First-principles data

crystal; space group; system; theory; remark; atomic volume [Å³ per atom]; experimental value
Mn2NiMoO6; R3; -; DFT-r2SCAN; doubtful; 10.3; -
CdSc2Zr; P4/mmm; +1.5% biaxial strain in the (001) plane; N12; -; 22.5; -
tetragonal Cs1 K1 Se4 Tl2; I4; -; DFT-HSE06; -; 32.9; -
trigonal As1 Ca1 O6 Sb1; P312; -; DFT-HSE06; -; 12.5; -
monoclinic Co1 Mo1 Nb1; Cm; -; DFT-HSE06; -; 14.5; -
tetragonal Au3 Cd4; I4/mmm; -; DFT-HSE06; -; 19.5; -
tetragonal La1 Pb1 Pd6; P4/mmm; -; DFT-r2SCAN; -; 17.8; -
rhombohedral Al1 N5 Zr4; R3̄m; -; DFT-r2SCAN; -; 11.4; -
orthorhombic Cs2 Na2 Ni1 Pd1 Se4; Pmm2; -; DFT-HSE06; -; 28.8; -
6R-tantalum diselenide; R3m; +1% biaxial strain in the (0001) plane; rVV10; -; 23.0; unstrained TaSe2 (P63/mmc): volume = 21.75 Å³/atom (diffraction)
orthorhombic Mg3 Pt3 Zn2; Immm; -; DFT-PBEsol; -; 15.0; -
tetragonal Mn1 Nb5 Rh4; P4/mmm; -; DFT-r2SCAN; -; 15.4; -
Rh5Ge; C2/m; -; DFT-r2SCAN; -; 13.8; -
rhombohedral Bi₂Se₃ (bismuth(III) selenide); R3̄m; at 2 GPa; GFN1-xTB (tight binding); -; 24.1; Bi2Se3 (R-3m) at ambient pressure: volume = 28.38 Å³/atom (diffraction)
BaCaPt; P4/nmm; -; DFT-r2SCAN; -; 31.4; -
monoclinic Nb1 O8 Ru3; C2/m; +2% biaxial strain in the (001) plane; DFT-PBEsol; -; 10.8; -
rhombohedral Ag1 Cu2 In4; R3̄m; -; DFT-HSE06; -; 21.2; -
cubic PdSi (palladium monosilicide); Pm3̄m; at 3 GPa; PET-MAD-S 1.6 (machine-learned potential); -; 13.6; PdSi (Pnma) at ambient pressure: volume = 14.51 Å³/atom (diffraction)
trigonal Au7 Ni1 Pd1; P3̄1m; -; PET-OMat-S (machine-learned potential); -; 16.9; -
hexagonal Se3 Te1 Ti2; P6̄m2; -; r2SCAN+D3(BJ); -; 23.3; -
Co2Pd2Cu; I4mm; -; DFT-PBEsol; -; 12.4; -
orthorhombic Ba1 N3 Ru1; Cmcm; -; vdW-DF-cx; -; 15.9; -
tetragonal Ce2 Co2 Ge1 H2 Sn1; P4mm; -; DFT-PBEsol; -; 15.0; -
monoclinic Ga2 Hf2 O7; C2/m; -; DFT-PBEsol; -; 12.3; -
tetragonal S1 Si1 U1; P4/nmm; -; DFT-PBEsol; -; 18.0; volume = 19.59 Å³/atom (diffraction)
monoclinic Ge2 Mg2 O8 Sn1; C2/m; -; DFT-PBEsol; -; 11.0; -
Co2Ag2Cu3; R3m; at 3 GPa; DFT-r2SCAN; -; 12.9; -
orthorhombic Co1 Mo1 Ti3 V3; Fmmm; -; DFT-r2SCAN; -; 14.4; -
tetragonal Hf4 In5 Zn1; P4/mmm; -; DFT-r2SCAN; -; 21.1; -
orthorhombic Au3 Ta1; Pmmn; -; DFT-r2SCAN; -; 17.2; -
delta-AuSn; -; -2% biaxial strain in the (0001) plane; DFT-HSE06; -; 22.4; unstrained AuSn (P63/mmc): volume = 22.35 Å³/atom (diffraction)
rhombohedral La5 P4 Sb1; R3̄m; -; DFT-PBEsol; -; 27.9; -